Computed values

hexagonal BLiMnO₃; r2SCAN+U; average volume of lithium atoms by Bader partitioning 3.0 Å3; average volume of manganese atoms by Bader partitioning 11.0 Å3; average volume of boron atoms by Bader partitioning 1.6 Å3; average volume of oxygen atoms by Bader partitioning 14.9 Å3
AgAlSr (P2₁/c); r2SCAN; real part of the dielectric constant at a wavelength of 633 nm -9.8; imaginary permittivity ε″ at 633 nm 13
FO₄ReSr (C2/m); HSE06; calculated bandgap energy 5.4 eV
Pt3Zn (C2/m); r2SCAN; volume 15 Å^3/atom [experimental value: Pt3Zn (Pm-3m): volume = 14.75 Å³/atom (diffraction)]